DFT results

Compound; Symmetry; Case; Theory; Remark; Result; observed
(110) MnCo2Ga3 surface; P4/mmm; 7.8-Å-thick slab; r2SCAN; doubtful; net spin moment 0.7 μ_B/atom; -
BiInF6; R-3; -; PET-MAD-S 1.6 (machine-learned potential); doubtful: it relaxed to a cell whose proportions differ from the given one's by over 8%; lowest ω_opt(Γ) (< 0 if imaginary) 74.13 1/cm; -
(100) Rb2KTcO4 surface; I-4; 9.5-Å-thick slab; HSE06; -; ionisation energy 3.7 eV; -
CuZn2Al; I4/mmm; -; PBEsol; -; bulk modulus 106 GPa; -
(100) Ca3Mg2Ga surface; Cmmm; 8.0-Å-thick slab; TASK; -; vacuum work function 2.8 eV; -
Ag5Cu4; P31m; (10-10) surface, 8.3 Å film; LDA; doubtful: it includes the strain energy of another functional's geometry; surface formation energy 1.4 J m⁻²; -
(110) Zr4Zn3Al surface; P4/mmm; 8.6-Å-thick slab; PBEsol; -; surface formation energy 1.8 J m⁻²; -
Pb6Se5Te; P-3m1; (10-10) surface, 11.3 Å film; rSCAN; -; ionisation energy 5.1 eV; -
HfNb5C4; C2/m; -; HSE06; -; calculated VBM–CBM gap 0.0 eV; -
MnPtPd2; P4/mmm; neutral Pt vacancy, 32-atom cell, from the pure elements; SevenNet-l3i5 (machine-learned potential); -; defect formation enthalpy ΔHf 1.6 eV; -
Ba2PN3; P-1; -; LDA; -; electron effective mass 0.59 mₑ; -
L10 CoNi; P4/mmm; -; PBEsol+SOC; -; "density of electronic states g(E) within roughly 0.4 eV on either side of the Fermi level 1.188 states/eV per atom; largest local spin magnetic moment μ_spin 1.639 μ_B; largest orbital moment magnitude on any atom 0.082 μ_B"; CoNi (alloy, Fm-3m): ordered moment = 1.8 μB (for Co, neutron diffuse scattering)
Mo4MnB2Si; Fmmm; Re incorporated on the Mo sublattice, 1 of 16 replaced; r2SCAN; not the ground state; "density of electronic states g(E) within roughly 0.4 eV on either side of the Fermi level 0.533 states/eV per atom; spin polarisation near the Fermi level 17.63 %; total spin moment per cell 11.25 μ_B; largest local spin magnetic moment μ_spin 2.761 μ_B"; -
Pd2AuIn; P4/mmm; neutral H interstitial, 32-atom cell; HSE06; -; density of electronic states g(E) within roughly 0.4 eV on either side of the Fermi level 0.164 states/eV per atom; -
CaLa2In; P4/mmm; neutral Ca vacancy, 32 atoms per supercell, pure elements as reference; PET-OMAD-S (machine-learned potential); -; defect formation enthalpy ΔHf 0.9 eV; -
Ba2Au3Ge; Pmm2; neutral Au vacancy (next to 1 Au and 2 Ge), 24 atoms per supercell, pure elements as reference; r2SCAN; -; defect formation enthalpy ΔHf 1.2 eV; -
(10-10) MgPdGa surface; P-62m; 14.9-Å-thick slab; PBEsol; -; density of electronic states g(E) within roughly 0.2 eV on either side of the Fermi level 0.363 states/eV per atom; -
CoNi2Al4; R-3m; -; PBEsol; -; "elastic stiffness constant C33 288.7 GPa; elastic stiffness constant C44 101.0 GPa; νH 0.227; longitudinal sound speed in the polycrystalline material 7.404 km/s; transverse sound velocity vt of the polycrystalline aggregate 4.402 km/s; Debye temperature ΘD from the average sound velocity 620.5 K"; -
TiWRh3Co3; P-4m2; -; HSE06; -; density of electronic states g(E) within roughly 0.4 eV on either side of the Fermi level 0.367 states/eV per atom; -
half-Heusler LiAlSi; -; neutral Al vacancy, 48 atoms per supercell, pure elements as reference; r²SCAN+rVV10; -; defect formation enthalpy ΔHf 3.0 eV; -
NbNi5; F-43m; neutral Ni-on-Nb antisite defect, 24-atom cell, Nb-rich growth conditions; MACE-MPA-0 (machine-learned potential); -; defect formation enthalpy ΔHf 2.9 eV; -
alpha-SnO; P4/nmm; Mo incorporated on the Sn sublattice, 1 of 16 replaced; HSE12; doubtful: differences from other cells or methods may come from unequal k-meshes, smearings or other settings; largest local spin magnetic moment μ_spin 2.199 μ_B; -
TiSiGe; P2/c; -; r2SCAN; -; minimum atomic pair distance r_min 2.484 angstrom; -
CrTe2I; C2/m; -; r²SCAN+D3(BJ); -; largest local spin magnetic moment μ_spin 3.290 μ_B; -